Crystal  Space group  Theory  Remark  Result  experimental value
Co3Pd  R-3m  PBEsol  -  density of states within about 0.2 eV of the Fermi level 1.123 states/eV per atom; mean Fermi velocity 2.982 10⁵ m/s; spin polarisation near the Fermi level -70.83 %; largest spin moment on one atom 1.734 μB  -
cubic Fe  Fm-3m  LDA  doubtful  volume 9.7 Å³ per atom  Fe (Im-3m): volume 11.64 Å³/atom (10 K, diffraction)
rhombohedral PbSiP<sub>2</sub>  R3m  r²SCAN+rVV10  doubtful  hole mass (harmonic mean over directions) 0.459 m_e  -
rutile TaO<sub>2</sub>  P4<sub>2</sub>/mnm  r2SCAN  -  density of states within about 0.2 eV of the Fermi level 0.411 states/eV per atom  -